Within r2SCAN+U, Cr2Li3O5 (space group P-1) is found to have a formation energy of -2.29 eV/atom.

Within DFT (r2SCAN), CoUSi (space group Pnma) (remark: the magnetic order is undecided) is found to have a net magnetic moment of 0.00 μB/atom.

NaCoVSiO6 (space group C2) (element: Co) was studied in PBEsol+U+V, where its mean U by linear response equals 8.07 eV, its mean V to the ligands by linear response equals 1.07 eV and its d share of the valence-band top by PBEsol+U+V equals 11 %.

Within r2SCAN+rVV10, cobalt chloride (CoCl2) (space group Pnnm) is found to have a density of 3.71 g/cm³, an energy above competing phases of 32 meV/atom and a cohesive energy of 3.58 eV/atom. As measured, CoCl2 (CdCl2 type, R-3m) has a density of 3.356 g/cm³. As measured, CoCl2 (R-3m) has a cohesive energy of 3.42 eV per atom (heats of formation).

MoCu2O4 (space group I4_1/amd) was studied in DFT (PBE), where its volume equals 15.9 Å³/atom.

Within DFT (r2SCAN), Y2ScC4S (space group Immm) is found to have a shear modulus of 54 GPa and a Young's modulus of 141 GPa.

Within DFT (r2SCAN), Pb6Rh3Ba (space group Cmcm) is found to have a density of 10.88 g/cm³, an energy above competing phases of -26 meV/atom, a cohesive energy of 3.86 eV/atom and a states at Fermi level of 0.42 per eV per atom.

Within DFT (r2SCAN), HfZr2O6 (space group P42/nmc) is found to have a net magnetic moment of 0.00 μB/atom.

Ba2KCsF6 (space group P2_1/m) was studied in DFT (r2SCAN), where its density equals 4.61 g/cm³, its energy above competing phases equals 69 meV/atom and its cohesive energy equals 4.69 eV/atom.

Within DD-RSH-CAM with spin-orbit coupling, monoclinic gallium(III) selenide is found to have a computed band gap of 2.47 eV. In the lab, Ga2Se3 (Cc) shows a band gap of 1.96 eV (β, 300 K, indirect, electroabsorption).

Cu2CrO5 (space group C2/c) was studied in DFT (r2SCAN), where its net magnetic moment equals 0.00 μB/atom.

V2O5C (space group C2/c) was studied in the learned potential PET-OMATPES, where its height above the crystal of the lowest other structure found, in a learned potential at its own relaxed structures equals 68 meV per atom.

Cd4KP3 (space group Cmcm) was studied in DFT (r2SCAN), where its volume equals 25.7 Å³/atom. Measurements on Cd4KP3 (R-3m) find a volume of 24.20 Å³/atom (200 K, diffraction).

UBe2N2 (space group P-3m1) was studied in DFT (r2SCAN) (remark: the magnetic order is undecided), where its net magnetic moment equals 0.38 μB/atom.

Mg4BaGeAs2 (space group P4/mmm) was studied in DFT (r2SCAN), where its density equals 3.89 g/cm³, its energy above competing phases equals 31 meV/atom and its cohesive energy equals 3.13 eV/atom.

Li2MnSO4F2 (space group P-1) was studied in r2SCAN+U, where its density equals 3.16 g/cm³ and its energy above competing phases equals 17 meV/atom.

Hf2SbS5Br (space group P1) was studied in DFT (PBE), where its formation energy equals -1.18 eV/atom.

germanium dioxide (GeO2) (space group I-4) was studied in DFT (PBE), where its volume equals 24.3 Å³/atom. Experimentally, GeO2 (P42/mnm) has a volume of 9.21 Å³/atom (diffraction).

GaInAg2S4 (space group I-4) was studied in r2SCAN+rVV10, where its volume equals 22.7 Å³/atom.

WBeCl5 (space group C2/m) was studied in r2SCAN+U+rVV10, where its largest atomic moment equals 1.83 μB and its magnetisation equals 0.00 T.

orthorhombic silver aluminate was studied in DFT (r2SCAN), where its net magnetic moment equals 0.00 μB/atom.

Within DFT (r2SCAN), NaGeAsO5 (space group Pbam) is found to have a density of 4.96 g/cm³, an energy above competing phases of 103 meV/atom and a cohesive energy of 4.36 eV/atom.

Within optB86b-vdW, calcite (calcium carbonate) is found to have a density of 2.72 g/cm³ and an energy above competing phases of -203 meV/atom. Experiment gives CaCO3 (R-3c) a density of 2.71 g/cm³ (trigonal (marble)).

Within r2SCAN+rVV10, HgAgI3 (space group Cc) (nonmagnetic calculation) is found to have a volume of 37.3 Å³/atom.